Computed values

When an ordered PbSe₀.₅Te₀.₅(112̄0) slab (No. 166) (film thickness 8.8 Å) is calculated with PBE (remark: doubtful: it includes the strain energy of another functional's geometry), the surface energy is 0.2 J/m². When Bi₂Te₃ (No. 166) is calculated with PBEsol+D3(BJ), the volume is 32 Å³ per atom. In the lab, Bi2Te3 (R-3m) shows a volume of 33.95 Å³/atom (diffraction).